First-principles data

At the BEEF-vdW level, Ti4AlC2As (P-6m2) shows a volume of 13.7 Å³ per atom.
According to PET-OMat-S (machine-learned potential), Ag2CuSiSSe3 (Cm) (remark: without LO-TO splitting) has a highest zone-center phonon frequency of 445 cm⁻¹.
According to DFT (PBEsol), Mn2SnNi9 (P-3m1) (remark: without LO-TO splitting) has a highest zone-center phonon frequency of 310 cm⁻¹.
According to DFT-LDA, Cd2Zn3S2Te3 (R3m) (at 1 GPa) has a volume of 25.1 Å³ per atom.
According to PBEsol0, ZrTiS4 (P-3m1) (-0.75% biaxial strain in the (0001) plane) has a computed smallest direct gap of 1.842 eV.
At the HSE06 hybrid DFT level, CoCuAl2 (Fm-3m) shows a bulk modulus of 161 GPa.
According to DFT-LDA, Si3CGe2 (I-4m2) (-3.6% uniaxial strain along [110], other dimensions held) has a density of states within about 0.2 eV of the Fermi level of 0.094 states/eV per atom, an energy relative to the unstrained cell of 12.45 meV/atom and a uniaxial stress, positive in tension of -6.637 GPa.
At the HSE06 hybrid DFT level, Rh2Ga2Sn (P-3m1) shows a density of states within about 0.2 eV of the Fermi level of 0.357 states/eV per atom, a shear modulus (Hill average) of 47.53 GPa, a Young's modulus (Hill average) of 129.1 GPa, an elastic constant C11 of 227.9 GPa, an elastic constant C12 of 105.0 GPa and an elastic constant C13 of 109.7 GPa.
At the HSE06 hybrid DFT level, RbAu (P-6m2) shows a computed band gap of 2.23 eV.
According to WC, TiMo2CN2 (P3m1) has a net magnetic moment of 0.05 μB per atom.
According to PBEsol+SOC, CaFeO4 (I-4) (on the lattice of CaRuO4) has a net magnetic moment of 0.00 μB per atom.
At the HSE06 hybrid DFT level, Sn7Ge3PbSi (P3m1) (at 4.5 GPa) shows a computed band gap of 0.00 eV.
According to SCAN, CdHg3SSeTe2 (Amm2) has a computed band gap of 0.00 eV.
According to PBEsol+SOC, NaMoTl2F6 (Fm-3m) has a largest spin moment on one atom of 2.493 μB and a largest orbital moment on one atom, in size of 0.072 μB.
At the r2SCAN+D3(BJ) level, SbPO4 (Cmcm) shows a formation energy of -1.99 eV per atom.
According to r2SCAN meta-GGA, Hf3TaC (Pm-3m) (remark: without LO-TO splitting) has a highest zone-center phonon frequency of 541 cm⁻¹.
At the DFT-LDA level, C15 NbCr2 (+0.5% biaxial strain in the (001) plane) shows a density of states within about 0.2 eV of the Fermi level of 1.205 states/eV per atom.
At the Stillinger-Weber (force field) level, Cd4S3Te (Amm2) (remark: without LO-TO splitting) shows a highest zone-center phonon frequency of 367 cm⁻¹.
At the DFT (PBEsol) level, Ba3MgC4N8 (R-3m) shows a hole mass (harmonic mean over directions) of 1.068 m_e, a shear modulus (Hill average) of 8.04 GPa, a Young's modulus (Hill average) of 23.06 GPa, an elastic constant C11 of 83.92 GPa, an elastic constant C12 of 39.95 GPa and an elastic constant C13 of 43.79 GPa.
According to HSE06 hybrid DFT, NaCl-type GaTe (-2% uniaxial strain along [111]) (remark: without LO-TO splitting) has a highest zone-center phonon frequency of 81 cm⁻¹. In experiments on unstrained GaTe (C2/m), the highest zone-centre phonon is 284 cm⁻¹ (Raman scattering).
According to HSE06+D3(BJ), ZrSnPtS6 (P3m1) (+0.75% shear strain between [11-20] and [1-100]) has a lowest optical phonon at the zone centre (negative if imaginary) of 31.05 cm⁻¹.
According to HSE06 hybrid DFT, Cd2Hg2SSe3 (Pm) has a volume of 28.4 Å³ per atom.
At the DFT (PBEsol) level, La4Y2O9 (P-3m1) shows a long-wavelength refractive index (mean over directions) of 2.187 and a birefringence (extraordinary less ordinary index) of -0.029.
According to r2SCAN meta-GGA, Mg2CdSc6In3 (C2/m) (+2.4% biaxial strain in the (100) plane, other dimensions held) has a mean distance to the nearest neighbour of 3.136 Å, a shortest distance from Cd to its first shell of neighbours of 3.142 Å and a longest distance from Cd to its first shell of neighbours of 3.375 Å.
According to PET-OMat-S (machine-learned potential), TiAg2 (Cmmm) has a shear modulus (Hill average) of 27.38 GPa, a Young's modulus (Hill average) of 74.91 GPa, a Poisson's ratio (Hill average) of 0.368, a longitudinal speed of sound in a polycrystal of 3.982 km/s, a transverse speed of sound in a polycrystal of 1.821 km/s and an elastic Debye temperature of 234.6 K.
At the HISS level, HfPdNiGa (F-43m) shows a computed band gap of 0.00 eV.
According to r2SCAN meta-GGA, CdPbF6 (R-3) (+3% biaxial strain in the (0001) plane) has a lattice constant c of 14.99 Å, a density of 5.559 g/cm³, a mean distance to the nearest neighbour of 2.095 Å, a shortest distance from F to its first shell of neighbours of 2.077 Å and a longest distance from F to its first shell of neighbours of 2.222 Å.
According to HSE06+BSE, SrCaIn4O8 (F-43m) (on the lattice of SrCaSc4O8) has a refractive index at 589 nm with excitons of 1.983.
At the vdW-DF3-opt2 level, LaSe2 (Immm) shows a computed smallest direct gap of 1.071 eV.
According to PET-OMat-S+D3(BJ) (machine-learned potential), GaAl3AsSb3 (R3m) has a lowest optical phonon at the zone centre (negative if imaginary) of 37.14 cm⁻¹.
According to optB88-vdW, BaCaZnIn (F-43m) has a density of states within about 0.2 eV of the Fermi level of 0.791 states/eV per atom and a mean Fermi velocity of 4.157 10⁵ m/s.
At the r2SCAN+rVV10+SOC level, K2PdPt2Te4 (Fmmm) (remark: doubtful: the cell and its end members may not have kept one structure) shows an energy of mixing from K2Pt3Te4 and K2Pd3Te4 in the Fmmm structure of 7.133 meV/atom.